Computed values

| Crystal | Space group | System | Theory | Remark | Result | experiment |
|---|---|---|---|---|---|---|
| Zr3SiS | Cmcm | - | DFT (r2SCAN) | - | volume 19.4 Å³ per atom | - |
| VHf3C4 | Pmmm | - | PET-OMat-S (machine-learned potential) | - | shear modulus (Hill average) 172.6 GPa; Young's modulus (Hill average) 417.6 GPa; Poisson's ratio (Hill average) 0.210; longitudinal speed of sound in a polycrystal 6.460 km/s; transverse speed of sound in a polycrystal 3.915 km/s; elastic Debye temperature 567.5 K | - |
| delafossite copper indium oxide | R-3m | [11-20]–[1-100] shear strain: +1.2% | HISS | - | lowest optical phonon at the zone centre (negative if imaginary) 128.5 cm⁻¹ | - |
| epsilon-Fe2N-type divanadium carbide | - | - | hybrid DFT (HSE06) | - | calculated band gap 0.00 eV | VC0.5 (alloy, orthorhombic, Pbcn): band gap 0 eV (a metal, no gap) |
| CuAcTeO6 | P312 | - | DFT-PBEsol | - | lowest optical phonon at the zone centre (negative if imaginary) 99.98 cm⁻¹ | - |
| TaNiSi | F-43m | - | hybrid DFT (HSE06) | - | formation energy -0.37 eV per atom | - |
| PtPdGe | F-43m | - | vdW-DF-cx | doubtful: it includes the strain energy of another functional's geometry | formation energy -0.30 eV per atom | - |
| TiZrSe4Br4 | C2 | lattice parameters set to ZrTiS4Br4 values | r²SCANh | - | calculated band gap 1.75 eV | - |
| Al4GaSb5 | I-4m2 | - | WC | doubtful: it includes the strain energy of another functional's geometry | formation energy -0.13 eV per atom | - |
| LiNaTeO4 | I-4 | +1.6% [110] uniaxial strain | GW (G0W0 from HSE06) | - | calculated band gap 6.87 eV | - |
| Li2CrOCl5 | Cm | - | PBEsol+U | - | net magnetic moment 0.11 μB per atom | - |
| NiRbSe2 | I-4m2 | - | PET-OMat-S (machine-learned potential) | - | elastic constant C44 19.41 GPa; Poisson's ratio (Hill average) 0.278; longitudinal speed of sound in a polycrystal 3.432 km/s; transverse speed of sound in a polycrystal 1.905 km/s; elastic Debye temperature 213.9 K | - |
| Al5As2Sb3 | R-3m | - | r²SCAN-L | - | calculated band gap 0.00 eV | - |
| LiSi2P3 | Imm2 | - | DFT (r2SCAN) | without LO-TO splitting | highest zone-center phonon frequency 526 cm⁻¹ | - |
| Sn3PbSi | R3m | on the lattice of Sn3GeSi | DFT (r2SCAN) | - | lowest optical phonon at the zone centre (negative if imaginary) 11.85 cm⁻¹ | - |
| Sn2Pd2Ba | C2/m | +2.4% [100] uniaxial strain | DFT-PBEsol | - | lowest optical phonon at the zone centre (negative if imaginary) 56.67 cm⁻¹ | - |
| SnZn2GeN4 | I-4 | +0.5% [001] uniaxial strain | DFT-PBEsol | without LO-TO splitting | highest zone-center phonon frequency 697 cm⁻¹ | - |
| Zr3HfC2N2 | Pmmm | - | DFT (r2SCAN) | - | formation energy -1.57 eV per atom | - |
| ScLuN2 | C2/m | - | DFT (r2SCAN) | - | volume 12.4 Å³ per atom | - |
| ScSbSeTe2 | C2/m | - | rVV10 | - | calculated smallest direct gap 0.777 eV | - |
| In2Na2SeTe3 | C2 | - | optPBE-vdW | - | volume 37.2 Å³ per atom | - |
| PtS | P42/mmc | -1.6% biaxial strain in the (110) plane | hybrid DFT (HSE06) | - | volume 18.5 Å³ per atom | unstrained PtS (P42/mmc): volume 18.36 Å³/atom (diffraction) |
| AlGa2N3 | I-4m2 | +1.6% [110] uniaxial strain, lateral dimensions fixed | TASK | - | calculated band gap 3.47 eV | AlGa2N3 (alloy, P63mc): band gap 4.09 eV (film, photoluminescence peak) |
| Nb5Si | Cmmm | - | hybrid DFT (HSE06) | - | formation energy -0.26 eV per atom | - |
| ZnPdRhLi | F-43m | - | WC | - | formation energy -0.35 eV per atom | - |
| HfTeSe | C2/m | +0.75% biaxial strain in the (100) plane | r²SCAN+D3(BJ) | without LO-TO splitting | highest zone-center phonon frequency 203 cm⁻¹ | - |
| RhRuYAs2 | I-4m2 | - | hybrid DFT (HSE06) | - | calculated band gap 0.00 eV | - |
| La3YAl4S12 | Pm | - | DFT-PBEsol | - | bulk modulus 86 GPa | - |
| Ni2CoIrSi2 | P4mm | - | DFT-PBEsol | - | net magnetic moment 0.13 μB per atom | - |
| IrPS | P213 | +3.6% [001] uniaxial strain | HSE03 | - | calculated band gap 2.52 eV | - |
| Sc2SiTe | R-3m | (10-10) plane strained biaxially by +2%, remaining dimensions unchanged | DFT-PBEsol | - | density of states within about 0.2 eV of the Fermi level 0.221 states/eV per atom; mean Fermi velocity 5.423 10⁵ m/s; energy relative to the unstrained cell 9.275 meV/atom; mean in-plane stress, positive in tension 3.186 GPa | - |
| half-Heusler LuNiSb | F-43m | - | r²SCAN+rVV10 | - | volume 19.8 Å³ per atom | volume 20.04 Å³/atom (diffraction) |